Computed values

Q: What does SCAN+rVV10 give for Ir2Ca2O7 in I4_1/amd?
A: The near-Fermi-level density of states (DOS, window half-width ≈ 0.4 eV) is 0.676 states/eV per atom.

Task: estimate the vdW-DF3-opt1 result for beta-CuPd (remark: doubtful: the average over energy may be far from the value at the Fermi level itself, and can even change the other way).
Answer: near-Fermi-level density of states (DOS, window half-width ≈ 0.4 eV) 1.144 states/eV per atom

Q: What does DFT-LDA give for Bi substituting for Se in USiSe in I4/mmm (25% Bi)?
A: The near-Fermi-level density of states (DOS, window half-width ≈ 0.4 eV) is 1.867 states/eV per atom, the near-EF spin polarization is 48.90 %, the total magnetization of the cell is 4.86 μB and the largest atomic spin magnetic moment is 1.455 μB.

Q: What does DFT-LDA give for substitutional Sb on the Pt site (site 1 of 2) in D024 Pt3Ti in P6_3/mmc (1 of 24 replaced)?
A: The near-Fermi-level density of states (DOS, window half-width ≈ 0.4 eV) is 0.660 states/eV per atom.

Task: estimate the HSE06+D3(BJ) result for substitutional Bi on the Se site (site 4 of 7) in ordered TaMoS0.5Se3.5 in Pm (1 of 14 replaced).
Answer: near-Fermi-level density of states (DOS, window half-width ≈ 0.4 eV) 0.310 states/eV per atom

Q: What does MGGAC give for substitutional Mo on the Nb site in IrNb in P4/mmm (1 of 16 replaced)?
A: The near-Fermi-level density of states (DOS, window half-width ≈ 0.4 eV) is 0.755 states/eV per atom.

Q: What does N12 give for La5Si3O in Fmmm?
A: The near-Fermi-level density of states (DOS, window half-width ≈ 0.4 eV) is 0.951 states/eV per atom.

Task: estimate the r2SCAN meta-GGA result for a neutral Cu-on-Mn antisite in Mn2Rh9Cu in P4/mmm (48-atom cell).
Answer: near-Fermi-level density of states (DOS, window half-width ≈ 0.4 eV) 1.262 states/eV per atom, near-EF spin polarization 30.93 %, total magnetization of the cell 22.43 μB and largest atomic spin magnetic moment 3.837 μB

Q: What does r2SCAN meta-GGA give for substitutional Sb on the Sn site in SnMg2SrSi in I4mm (1 of 5 replaced)?
A: The near-Fermi-level density of states (DOS, window half-width ≈ 0.4 eV) is 0.306 states/eV per atom.

Task: estimate the r2SCAN meta-GGA result for AuRhBa2N in P4/mmm.
Answer: near-Fermi-level density of states (DOS, window half-width ≈ 0.4 eV) 0.387 states/eV per atom, shear modulus (VRH average) 29.15 GPa, polycrystalline Young's modulus (Hill) 76.12 GPa, elastic constant C11 100.7 GPa, elastic constant C12 29.16 GPa and elastic constant C13 30.89 GPa

Task: estimate the GAM result for Cu substituting for Ni (next to 1 Pd and 6 Te) in CoPdNi2Te6 in R3 (1 in 6).
Answer: near-Fermi-level density of states (DOS, window half-width ≈ 0.4 eV) 0.685 states/eV per atom

Q: What does r2SCAN meta-GGA give for Mo3W5Ta in P-1?
A: The near-Fermi-level density of states (DOS, window half-width ≈ 0.4 eV) is 0.414 states/eV per atom.

Q: What does rVV10 give for ordered Sn0.125Si0.875 in P2_1/m?
A: The near-Fermi-level density of states (DOS, window half-width ≈ 0.4 eV) is 0.141 states/eV per atom.

Q: What does DFT (PBEsol) give for CsF2 in I4/mmm?
A: The near-Fermi-level density of states (DOS, window half-width ≈ 0.4 eV) is 0.476 states/eV per atom, the shear modulus (VRH average) is 14.55 GPa, the polycrystalline Young's modulus (Hill) is 36.12 GPa, the elastic constant C11 is 30.13 GPa, the elastic constant C12 is 15.30 GPa and the elastic constant C13 is 3.93 GPa.

Q: What does HSE06 hybrid DFT give for a neutral H interstitial in Ag8P in I4/mmm (27-atom cell)?
A: The near-Fermi-level density of states (DOS, window half-width ≈ 0.4 eV) is 0.240 states/eV per atom.

Task: estimate the HISS result for MoTa2 in P4/mmm.
Answer: near-Fermi-level density of states (DOS, window half-width ≈ 0.4 eV) 0.746 states/eV per atom

Q: What does BEEF-vdW give for substitutional Ag on the Rh site (site 2 of 5) in Rh14FeMo in P4/mmm (1 of 28 replaced)?
A: The near-Fermi-level density of states (DOS, window half-width ≈ 0.4 eV) is 1.173 states/eV per atom, the near-EF spin polarization is 2.46 %, the total magnetization of the cell is 6.652 μB and the largest atomic spin magnetic moment is 2.993 μB.

Task: estimate the r²SCAN+rVV10 result for Au4Ni3 in I4/mmm.
Answer: near-Fermi-level density of states (DOS, window half-width ≈ 0.4 eV) 0.858 states/eV per atom, near-EF spin polarization -56.72 % and largest atomic spin magnetic moment 0.744 μB

Task: estimate the HSE06 hybrid DFT result for substitutional Sn on the Cd site (6-fold site) in Cd5Au3 in C2/c (1 of 20 replaced) (remark: doubtful).
Answer: near-Fermi-level density of states (DOS, window half-width ≈ 0.4 eV) 0.216 states/eV per atom

Q: What does DFT (PBEsol) give for Ti6C3S2 in C2/m?
A: The near-Fermi-level density of states (DOS, window half-width ≈ 0.4 eV) is 0.500 states/eV per atom and the highest Γ-point phonon frequency of the simulation cell is 658.6 cm^-1.

Task: estimate the HISS result for a neutral native Ag interstitial in SnAgAu6 in P-6m2 (24-atom host supercell).
Answer: near-Fermi-level density of states (DOS, window half-width ≈ 0.4 eV) 0.211 states/eV per atom

Task: estimate the DFT (PBEsol) result for substitutional Ir on the Si site in CaF2-type NiSi2 (1 of 16 replaced).
Answer: near-Fermi-level density of states (DOS, window half-width ≈ 0.4 eV) 0.326 states/eV per atom

Q: What does DFT (PBEsol) give for a neutral Sr vacancy (next to 4 Pd, 6 Sr and 3 Zn) in Zn3PdSr4 in Pmm2 (32-atom host supercell)?
A: The near-Fermi-level density of states (DOS, window half-width ≈ 0.4 eV) is 0.664 states/eV per atom.

Q: What does PBEsol+D3 give for ordered In0.25Ga0.75 in P4mm?
A: The near-Fermi-level density of states (DOS, window half-width ≈ 0.4 eV) is 0.383 states/eV per atom.

Task: estimate the DFT (PBEsol) result for ZrSc2Mg2 in Fmmm.
Answer: near-Fermi-level density of states (DOS, window half-width ≈ 0.4 eV) 0.902 states/eV per atom

Task: estimate the DFT (PBEsol) result for a neutral P vacancy (site 1 of 2) in ordered InP0.5Sb0.5 in P-3m1 (36-atom host supercell).
Answer: near-Fermi-level density of states (DOS, window half-width ≈ 0.4 eV) 0.426 states/eV per atom

Q: What does r2SCAN meta-GGA give for substitutional Si on the Sb site in Bi2Sr4Sb in I-42d (1 of 4 replaced)?
A: The near-Fermi-level density of states (DOS, window half-width ≈ 0.4 eV) is 0.720 states/eV per atom.

Q: What does DFT-LDA give for ordered NiTe0.25S0.25Se1.5 in Cm?
A: The near-Fermi-level density of states (DOS, window half-width ≈ 0.4 eV) is 0.503 states/eV per atom.

Task: estimate the HSE06 hybrid DFT result for Sn2Si5C6Ge in R3m.
Answer: near-Fermi-level density of states (DOS, window half-width ≈ 0.4 eV) 0.082 states/eV per atom

Q: What does optB86b-vdW give for L12 Pd3Fe?
A: The near-Fermi-level density of states (DOS, window half-width ≈ 0.4 eV) is 1.082 states/eV per atom, the near-EF spin polarization is -53.90 % and the largest atomic spin magnetic moment is 3.181 μB.
Experimentally, Pd3Fe (Pm-3m) has an ordered moment of 3 μB (for Fe, neutron diffraction).

Q: What does r²SCAN+rVV10 give for substitutional Zn on the Au site (next to 5 Au, 4 Sc and 1 V) in Au4VSc in P4/mmm (1 of 16 replaced)?
A: The near-Fermi-level density of states (DOS, window half-width ≈ 0.4 eV) is 0.434 states/eV per atom, the near-EF spin polarization is 33.15 %, the total magnetization of the cell is 7.65 μB and the largest atomic spin magnetic moment is 2.211 μB.

Q: What does r2SCAN meta-GGA give for Mg2In9Ga in P4/mmm?
A: The near-Fermi-level density of states (DOS, window half-width ≈ 0.4 eV) is 0.434 states/eV per atom.